crystal & space group & functional & volume [Å³ per atom] & lab value \\
\hline
Ga₃SiCN₃ & #6 & r2SCAN+rVV10 & 11.0 & - \\
In₃AsS₂ & #71 & DFT-r2SCAN & 22.5 & - \\
defect chalcopyrite CdGa₂S₄ & #82 & DFT-HSE06 & 23.1 & volume = 22.37 Å³/atom (diffraction) \\
TaIn31Sn16S16 & P1 & r2SCAN+rVV10 & 30.2 & - \\
ordered Mg₀.₇₅Cd₀.₂₅Se & #221 & r2SCAN+rVV10 & 21.0 & - \\
Hf₂Ni₃Si₄ & #64 & DFT-r2SCAN & 13.2 & - \\
Y2SiTe & R-3m & r2SCAN+rVV10 & 27.3 & - \\
HfV₂O₆ & #60 & DFT-HSE06 & 10.2 & - \\